compound	symmetry	system	functional	remark	result	experiment
hexagonal Y7CmB16	P6/mmm	-	DFT (r2SCAN)	-	density 5.91 g/cm³; energy above competing phases 27 meV/atom; cohesive energy 6.09 eV/atom; states at Fermi level 0.29 per eV per atom	-
MgAl6SiAs8	Pmn21	(120) surface	DFT (r2SCAN)	-	surface energy 0.72 J/m2	-
triclinic silver vanadium oxide (AgV2O6)	P-1	(100) facet	r²SCAN+U+rVV10	-	surface energy 0.39 J/m2	-
LiSbSe2	Fd-3m	(110) surface	r²SCAN+rVV10	-	surface energy 0.45 J/m2	-
rhombohedral CoBO3	R-3c	-	r²SCAN+U	-	mean surface energy of the equilibrium shape 1.39 J/m²; share of the equilibrium shape on its main form of face 87 %; flatness of the equilibrium shape 1.49; elongation of the equilibrium shape 1; sphericity of the equilibrium shape 0.83; formation energy of a 5 nm particle -1.785 eV per atom	-
monoclinic titanium tungsten oxide (Ti13W2O32)	C2	-	r²SCAN+rVV10	-	density 5.05 g/cm³; cohesive energy 6.83 eV/atom	-
cubic Laves phase HfCo2	-	-	the RPA on formation and cohesion (on r²SCAN's orbitals)	from ferromagnetic hcp Co	formation energy by the RPA -0.26 eV per atom	formation enthalpy = -118.2 kJ/mol (298 K, direct synthesis calorimetry)
rhombohedral B15PN16	R3m	-	HSE06+D3	-	density 2.27 g/cm³; energy above competing phases 73 meV/atom	-
orthorhombic scandium hafnium iridium germanide (ScHf2IrGe2)	Cmcm	-	DFT (r2SCAN)	-	formation energy -0.88 eV/atom	-
orthorhombic Mg2InPSe2	Imm2	-	r²SCAN+rVV10	-	volume 26.1 Å³/atom	-
rhombohedral tantalum nitride (Ta6N5)	R-3m	-	DFT (r2SCAN)	-	volume 11.4 Å³/atom	-
Pr2ThS5	Pnma	-	r²SCAN+rVV10	4f levels left out	calculated band gap 1.69 eV	-
tetragonal thallium silver cadmium selenide (TlAgCd2Se4)	I-4	(110) facet	DFT (r2SCAN)	-	surface energy 0.37 J/m2	-
orthorhombic potassium phosphide (K2P3)	Fmmm	-	r²SCAN+rVV10	-	density 2.04 g/cm³; energy above competing phases -34 meV/atom; cohesive energy 3.07 eV/atom	-
4H-carborundum	P6_3mc	-	r²SCAN+rVV10	-	bulk modulus 230 GPa	bulk modulus = 220 GPa (4H, 300 K)
rhombohedral scandium titanium carbide (ScTiC)	R-3m	-	DFT (r2SCAN)	-	density 3.79 g/cm³; cohesive energy 6.04 eV/atom; states at Fermi level 0.38 per eV per atom	-
trigonal barium magnesium oxide (BaMgO2)	P3_121	(10-12) facet	r²SCAN+rVV10	about 1.5 eV more on a face of like energy	semilocal ionisation energy 3.85 eV; semilocal electron affinity 0.12 eV	-
Ba4Eu4Zn3PtO15	P63mc	-	DFT (r2SCAN)	the magnetic order is undecided	largest atomic moment 6.04 μB; magnetisation 0.71 T	-
La9O9(O3)(O2)4	Cm	-	DFT (r2SCAN)	the magnetic order is undecided	magnetic moment 0.03 μB/atom	-
Pt3Ge	Cmcm	-	DFT (r2SCAN)	-	magnetic moment 0.00 μB/atom	-
NiRu3Al4	P4/mmm	-	DFT (r2SCAN)	-	shear modulus 120 GPa; Young's modulus 303 GPa	-
orthorhombic vanadium ruthenium boride (V2RuB2)	Pmmn	-	DFT-PBEsol	-	formation energy -0.67 eV/atom	-
monoclinic ordered Mg1.5Hg0.5SBr2	C2/m	-	hybrid DFT (HSE06)	-	volume 27.8 Å³/atom	-
monoclinic CsBa2Mo2ReO12	C2/c	-	DFT (r2SCAN)	-	calculated band gap 3.64 eV	-
beta-mercury tetraborate(111) slab	-	-	DFT (r2SCAN)	may be polar	surface energy 1.04 J/m2	-
monoclinic iron gallium oxide (FeGa3O6)	P2_1/m	(100) facet, slab: large	the study of adsorption in HSE06 (starting from r²SCAN's structures)	-	adsorption energy of OH by HSE06 2.52 eV	-
Sc3Sb5O12	I-43m	-	DFT (r2SCAN)	-	density 5.48 g/cm³; energy above competing phases 10 meV/atom; cohesive energy 5.26 eV/atom	-
NaLi3TiTeSe3	Pnma	(100) surface	r²SCAN+rVV10	-	ionization potential 5.68 eV	-
monoclinic yttrium gallium telluride (Y3GaTe2)	C2/m	-	DFT-PBEsol	-	bulk modulus 63 GPa	-
Ba3Pt7Au8	P-62m	temperature: melting, phases: both	ab initio molecular dynamics (r²SCAN, at a learned potential's melting point)	-	volume of the crystal at the calculated melting point, by ab initio dynamics 21.75 Å³ per atom	-
orthorhombic ScClF2	Cmcm	-	HSE06+D3	-	calculated band gap 5.57 eV	-
cubic thallium tantalum sulfide (Tl3TaS4)	I-43m	-	hybrid DFT (HSE06)	-	calculated band gap 3.23 eV	band gap = 2.7 eV (optical absorption edge)